Computed values

r2SCAN gives chalcopyrite CdSnP2 [I-42d] a lattice parameter a of 5.933 angstrom and a lattice parameter c of 11.598 angstrom. Measurements on CdSnP2 (I-42d) find a = 5.9, c = 11.52 Å.
r²SCAN+D4 gives spherocobaltite (CCoO3) a lattice parameter a of 4.647 angstrom and a lattice parameter c of 14.727 angstrom. When it is measured, a = 4.658, c = 14.958 Å (calcite type (cobalticalcite), 299 K, X-ray diffraction).